First-principles data

When Pb4CdS5 in I4 is calculated with MACE-MPA-0 (machine-learned potential), the volume is 26.2 Å³ per atom.

When NaZn2GaO4 in I-42m is calculated with PBEsol+U, the volume is 12.3 Å³ per atom.

When lutetium orthoborate (LuBO3) in Pmmn is calculated with DFT-LDA, the volume is 11.2 Å³ per atom. Measurements on LuBO3 (R-3c) find a volume of 11.31 Å³/atom (diffraction).

We ran DFT (r2SCAN) on K2InH5 in P4/mmm and found that its volume is 17.8 Å³ per atom.

When CsCuSe in P21/m is calculated with DFT (r2SCAN), the volume is 36.8 Å³ per atom.

We ran r2SCAN+D3(BJ) on tungsten sulfide tetrachloride (WSCl4) in P-1 (under 1.5 GPa pressure) and found that its volume is 23.6 Å³ per atom. Experimentally, WSCl4 (P-1) at ambient pressure has a volume of 26.27 Å³/atom (diffraction).

We ran DFT (r2SCAN) on Y5Zn in P4/mmm and found that its volume is 29.9 Å³ per atom.

When Ga4AsPSb2 in I-4 is calculated with hybrid DFT (HSE06), the volume is 25.0 Å³ per atom.